First-principles data

With r2SCAN meta-GGA, we obtain for B2 RuTi in Pm-3m a dimensionless electron–phonon coupling λ_el-ph of 0.129 and an electronic MFP λ_e (T = 300 K) of 37.08 nm.

Experimentally, InTe (Fm-3m) has an electron–phonon coupling constant of 0.63 (cubic rocksalt, by McMillan's formula, specific heat with McMillan formula). With r2SCAN meta-GGA, we obtain for NaCl-type indium monotelluride a dimensionless electron–phonon coupling λ_el-ph of 0.801 and an electronic MFP λ_e (T = 300 K) of 5.201 nm.

Calculations on Zr3Hf in Pm-3m with DFT (PBEsol) (remark: doubtful) yield a dimensionless electron–phonon coupling λ_el-ph of 1.211.

Calculations on CsCl-type RhMg with DFT (PBEsol) yield a dimensionless electron–phonon coupling λ_el-ph of 0.184 and an electronic MFP λ_e (T = 300 K) of 16.12 nm.

With DFT (PBEsol), we obtain for rock-salt titanium nitride (+1% equibiaxial strain in (110)) a dimensionless electron–phonon coupling λ_el-ph of 0.700 and an electronic MFP λ_e (T = 300 K) of 4.057 nm.

With r2SCAN meta-GGA, we obtain for fluorite-type AuIn2 (under uniaxial strain of +2% in the [110] direction) a dimensionless electron–phonon coupling λ_el-ph of 0.419 and an electronic MFP λ_e (T = 300 K) of 14.78 nm.

When LaSe (Fm-3m) is measured, the electron–phonon coupling constant is 0.42 (by McMillan's formula, quoted in Table S2 with specific-heat data). Calculations on rock-salt lanthanum monoselenide with DFT (PBEsol) yield a dimensionless electron–phonon coupling λ_el-ph of 0.372 and an electronic MFP λ_e (T = 300 K) of 6.808 nm.

Calculations on A15 Zr3Au in Pm-3n with DFT (PBEsol) yield a dimensionless electron–phonon coupling λ_el-ph of 0.725 and an electronic MFP λ_e (T = 300 K) of 3.027 nm.

Calculations on β1-trinickel silicide (P = 6 GPa) with DFT (PBEsol) (remark: doubtful) yield a dimensionless electron–phonon coupling λ_el-ph of 0.104 and an electronic MFP λ_e (T = 300 K) of 11.27 nm.

Calculations on ScMg in Pm-3m (in the ScAg lattice) with r2SCAN meta-GGA yield a dimensionless electron–phonon coupling λ_el-ph of 0.334 and an electronic MFP λ_e (T = 300 K) of 4.713 nm.

Calculations on TaTiGe2Si2 in F222 with DFT (PBEsol) yield a dimensionless electron–phonon coupling λ_el-ph of 0.240 and an electronic MFP λ_e (T = 300 K) of 15.68 nm.

Experimentally, Mo (bcc, Im-3m) at ambient pressure has an electron–phonon coupling constant of 0.41 (by McMillan's formula, from McMillan equation with mu* = 0.13). With r2SCAN meta-GGA, we obtain for bcc molybdenum (P = 10 GPa) a dimensionless electron–phonon coupling λ_el-ph of 0.408 and an electronic MFP λ_e (T = 300 K) of 14.20 nm.

Experimentally, Al (Fm-3m) has an electron–phonon coupling constant of 0.4 (approximate). Calculations on aluminum (Al) in Fm-3m with r2SCAN meta-GGA yield a dimensionless electron–phonon coupling λ_el-ph of 0.373 and an electronic MFP λ_e (T = 300 K) of 27.25 nm.

With DFT (PBEsol), we obtain for NiAs-type nickel(II) sulfide (under uniaxial strain of -1.6% in the [1-100] direction) a dimensionless electron–phonon coupling λ_el-ph of 0.764 and an electronic MFP λ_e (T = 300 K) of 3.088 nm.

Calculations on B2 ScAg in Pm-3m (P = 5 GPa) with r2SCAN meta-GGA yield a dimensionless electron–phonon coupling λ_el-ph of 0.364 and an electronic MFP λ_e (T = 300 K) of 5.661 nm.

With r2SCAN meta-GGA, we obtain for NbMo in Pm-3m ((1+1) SL) a dimensionless electron–phonon coupling λ_el-ph of 0.288 and an electronic MFP λ_e (T = 300 K) of 15.43 nm.

Experiment gives AuGa2 (Fm-3m) an electron–phonon coupling constant of 0.442 (fluorite, single crystal, by McMillan's formula, from measured Tc, assuming mu* = 0.1). Calculations on AuGa2 in Fm-3m with DFT (PBEsol) yield a dimensionless electron–phonon coupling λ_el-ph of 0.517 and an electronic MFP λ_e (T = 300 K) of 11.42 nm.

Calculations on NaIn in Fd-3m with r2SCAN meta-GGA yield a dimensionless electron–phonon coupling λ_el-ph of 0.232 and an electronic MFP λ_e (T = 300 K) of 18.07 nm.

Calculations on D022 niobium trialuminide (under uniaxial strain of +2% in the [110] direction) with DFT (PBEsol) (remark: doubtful) yield a dimensionless electron–phonon coupling λ_el-ph of 0.075 and an electronic MFP λ_e (T = 300 K) of 41.24 nm.

Calculations on AlB2-type scandium diboride (+4.5% shear deformation between [11-20] and [0001]) with r2SCAN meta-GGA yield a dimensionless electron–phonon coupling λ_el-ph of 0.324 and an electronic MFP λ_e (T = 300 K) of 13.11 nm.

With r2SCAN meta-GGA, we obtain for ScH2 in Fm-3m (on the lattice of TiH2) a dimensionless electron–phonon coupling λ_el-ph of 0.268 and an electronic MFP λ_e (T = 300 K) of 15.13 nm.

Calculations on ZnIn2 in Fm-3m (in the AuIn2 lattice) with r2SCAN meta-GGA yield a dimensionless electron–phonon coupling λ_el-ph of 0.599 and an electronic MFP λ_e (T = 300 K) of 10.63 nm.

In the lab, unstrained Ti (P63/mmc) shows an electron–phonon coupling constant of 0.38 (empirical, from tunnelling, Tc and specific heat). Calculations on hcp titanium ((0001) biaxial strain, ε_∥ = -3.6%, ε_⊥ = 0) with DFT (PBEsol) (remark: doubtful) yield a dimensionless electron–phonon coupling λ_el-ph of 0.597.

Calculations on fluorite-type PtGa2 in Fm-3m with DFT (PBEsol) yield a dimensionless electron–phonon coupling λ_el-ph of 0.659 and an electronic MFP λ_e (T = 300 K) of 7.751 nm.

Calculations on A15 Nb3Ir (in the Nb3Au lattice) with r2SCAN meta-GGA yield a dimensionless electron–phonon coupling λ_el-ph of 0.406 and an electronic MFP λ_e (T = 300 K) of 6.033 nm.

Experiment gives Li (phase not stated) an electron–phonon coupling constant of 0.4 (recommended thermodynamic lambda). Calculations on fcc lithium with r2SCAN meta-GGA yield a dimensionless electron–phonon coupling λ_el-ph of 0.369 and an electronic MFP λ_e (T = 300 K) of 11.93 nm.

With DFT (PBEsol), we obtain for SbAl in Pmmn a dimensionless electron–phonon coupling λ_el-ph of 1.259 and an electronic MFP λ_e (T = 300 K) of 3.643 nm.

With r2SCAN meta-GGA, we obtain for HfWAlC in P-6m2 (remark: doubtful: the k-mesh, or the interpolation on it, may be too coarse) a dimensionless electron–phonon coupling λ_el-ph of 0.869.

Calculations on YSe in Fm-3m (on the lattice of YS) with r2SCAN meta-GGA yield a dimensionless electron–phonon coupling λ_el-ph of 0.609 and an electronic MFP λ_e (T = 300 K) of 5.378 nm.

With DFT (PBEsol), we obtain for Li3In2 in R-3m (+1.5% shear deformation between [1-100] and [0001]) a dimensionless electron–phonon coupling λ_el-ph of 0.315 and an electronic MFP λ_e (T = 300 K) of 14.84 nm.

Calculations on B2 cobalt aluminide with r2SCAN meta-GGA yield a dimensionless electron–phonon coupling λ_el-ph of 0.056 and an electronic MFP λ_e (T = 300 K) of 86.04 nm.

Calculations on Rb in Im-3m (at 4.5 GPa) with DFT (PBEsol) yield a dimensionless electron–phonon coupling λ_el-ph of 0.096 and an electronic MFP λ_e (T = 300 K) of 31.10 nm.